| Compound | Symmetry | System | Theory | Remark | Result | expt. |
|---|---|---|---|---|---|---|
| HfSiO₄ | No. 113 | under 5 GPa pressure | GLLB-SC | - | hole effective mass mh* harmonically averaged over directions 1.876 m₀ | - |
| thortveitite-type Cd2As2O7 | C2/m | +1.5% biaxial strain in the (001) plane, other dimensions held | PET-MAD-S 1.6 (machine-learned potential) | - | energy difference ΔE with respect to the unstrained lattice 4.295 meV/atom; mean in-plane normal stress in the tension-positive convention 3.240 GPa | - |
| GaAl2P2Sb | Imm2 | - | PET-OMat-S (machine-learned potential) | without LO-TO splitting | highest-frequency Γ mode without LO–TO splitting 401 cm⁻¹ | - |
| Sn₂S₃Se | No. 156 | - | HSE06@PBE | - | theoretical smallest direct gap 1.931 eV | - |
| W2MoS6 | P3m1 | -3% biaxial strain in the (0001) plane | r²SCAN+D3(BJ) | - | average volume per atom 17.1 Å³/atom | - |
| orthorhombic tridymite (SiO₂) | No. 20 | +0.8% [100] uniaxial strain | PBEsol | - | theoretical smallest direct gap 5.510 eV | unstrained SiO2 (P42/mnm): optical gap = 8.75 eV (single crystal, 290 K, optical absorption threshold) |
| YScInN3 | P3m1 | +1.2% shear strain between [11-20] and [0001] | PBE | - | lowest zone-center optical phonon frequency (negative if imaginary) 95.74 cm⁻¹ | - |
| ZnO | No. 136 | - | r2SCAN | doubtful | static dielectric constant κ 8.7 | ZnO (P63mc): static permittivity = 8.33 |
| D019 Ti₃Ga | No. 194 | ε_biax = -1.5% in the (0001) plane | PBEsol | - | εzz (z normal to the (0001) plane) 0.851 % | - |
| In₈P₅As₃ | No. 6 | - | SevenNet-0+D3(BJ) (machine-learned potential) | - | lowest zone-center optical phonon frequency (negative if imaginary) 51.18 cm⁻¹ | - |
| CaGe₂ | No. 65 | - | LDA | doubtful | mean Fermi velocity ⟨vF⟩ 7.561 10⁵ m/s | - |
| GaAl₂BN₄ | No. 156 | under 12 GPa pressure | PBEsol | - | average volume per atom 9.1 Å³/atom | - |